Computed values

crystal  symmetry  theory  average volume per atom [Å³ per atom]  measured
vacancy-ordered double perovskite Rb2TiCl6  Fm-3m  PET-OMat-S (machine-learned potential)  30  volume = 27.13 Å³/atom (diffraction)
AlB₃Ga₂N₃P₃  P31m, No. 157  revPBE  12  -
Mg6SiGe2  Immm  PET-OMAD-S (machine-learned potential)  21  -
AlGa₂N₃  Imm2, No. 44  PBEsol  11  -
CHf₂N  P4/mmm, No. 123  optB88-vdW  12  -
AsLu₂O₈V  I4̄m2, No. 119  PBEsol  13  -
Sn2SSe  R-3m  PBEsol  25  -
SnO2  P3221  SevenNet-0 (machine-learned potential)  18  SnO2 (P42/mnm): volume = 11.92 Å³/atom (diffraction)
BiSbSnTe₄  R3m, No. 160  rev-vdW-DF2  33  -
Ag₂H₄Pd  I4/mmm, No. 139  PBEsol  10  -
wurtzite boron nitride  -  r2SCAN  6  BN (F-43m): volume = 5.91 Å³/atom (diffraction)
HfPt₂Se₆  C2/m, No. 12  PBE+D3(BJ)  22  -
AsCaPZn₂  P3m1, No. 156  PET-OMat-S (machine-learned potential)  20  -
HgSnSr₂  I4/mmm, No. 139  PBE  33  -
B₂CoFe₃  Fmm2, No. 42  PET-OMat-S (machine-learned potential)  9  -
ordered Ga₀.₅In₀.₅Sb  P3m1, No. 156  LDA  30  -